With Meep, on r2SCAN+rVV10 with the gap of HSE06, we obtain for Ag3PS4 in Pmn2_1 (gap: HSE06) a mask's best-focus shift between two pitches of 9.0 nm and a contrast for dense lines and spaces on the mask of 99.8 %.

With Boltzmann equation in PET-MAD, on a structure that the potential relaxed and DFT didn't, we obtain for AlCs5O4 in P2_1/c (temperature: 300) an average κL at 300 K (MLIP, BTE) of 0.37 W/m·K, a MLIP-BTE lattice thermal conductivity κL in the best-conducting direction at 300 K of 0.42 W/m·K, a MLIP-BTE phonon thermal conductivity at 300 K, minimised over all directions of 0.29 W/m·K, a ratio of κL along the most conductive direction to that along the least conductive at 300 K (Boltzmann transport, ML interatomic potential) of 1.43, a direction-averaged LTC in the isotopically pure limit at 300 K (MLP-based phonon BTE) of 0.37 W/m·K and an average fractional linewidth Γ/ω at T = 300 K from the phonon BTE with an ML potential of 7.59 %.

With r2SCAN, we obtain for Hf3O12Pb4Ti in R3 a formation energy from the elements of -2.70 eV per atom.

Calculations on PbO2 in Pnma with HSE06 yield a cell volume per atom of 13.1 Å³/atom. When PbO2 (P42/mnm) is measured, the volume is 13.87 Å³/atom (diffraction).

Calculations on CaI3Tl in R3c (temperature: 300) with Boltzmann equation in PET-MAD, on a structure that the potential relaxed and DFT didn't yield an average fractional linewidth Γ/ω at T = 300 K from the phonon BTE with an ML potential of 9.60 %.

With r2SCAN, we obtain for the (10-11) surface of kagome Fe3Sn2 in R-3m an E_vac − EF of 4.58 eV.

With r2SCAN+rVV10, we obtain for Ge4SeTe3 in R-3m a shear modulus G of 20 GPa and a modulus of elasticity of 48 GPa.

With r2SCAN, we obtain for MgO2 in Pbca a magnetic moment per atom of 0.00 μ_B/atom.